First-principles data

We ran r²SCAN on Pd4KF12 in R-3 and found that its average volume per atom is 14.5 Å3/atom. We ran r2SCAN+rVV10 on In4Sb3P in Pmm2 and found that its average volume per atom is 32.1 Å3/atom. When Zn2HgSe3 in Cc is calculated with r2SCAN+rVV10, the average volume per atom is 24.4 Å3/atom. We ran r²SCAN on half-Heusler CuMgSb and found that its average volume per atom is 19.7 Å3/atom. In the lab, CuMgSb (F-43m) shows a volume of 19.55 Å³/atom (diffraction). We ran r2SCAN+rVV10 on NaAs in P212121 and found that its average volume per atom is 23.6 Å3/atom. When ScKGe2O6 in C2/c is calculated with r²SCAN, the average volume per atom is 13.2 Å3/atom. We ran r²SCAN on UHf3N4 in R-3m and found that its average volume per atom is 12.3 Å3/atom. When Al2CuRh3 in P-3m1 is calculated with r²SCAN, the average volume per atom is 13.0 Å3/atom. When HgAg2SiSeS3 in Cm is calculated with HSE06, the average volume per atom is 23.4 Å3/atom. We ran r²SCAN on BaNi2F6 in P-31m and found that its average volume per atom is 15.1 Å3/atom. When CaCu5-type Cu5Y is calculated with r2SCAN+rVV10, the average volume per atom is 14.4 Å3/atom. As measured, it has a volume of 14.81 Å³/atom (diffraction). We ran r²SCAN on pyrope (Al2Mg3Si3O12) and found that its average volume per atom is 9.4 Å3/atom. In experiments on it, the volume is 9.40 Å³/atom (diffraction). We ran r²SCAN on hemimorphite (Zn4Si2O7(OH)2·H2O) and found that its average volume per atom is 11.5 Å3/atom. When it is measured, the volume is 11.46 Å³/atom (70 K, diffraction). When Sr2GaSbO6 in I4/m is calculated with r2SCANh, the average volume per atom is 12.1 Å3/atom. We ran r²SCAN on TmOF in P21/c and found that its average volume per atom is 13.3 Å3/atom. We ran optB86b-vdW on FeB-type PtY and found that its average volume per atom is 21.8 Å3/atom.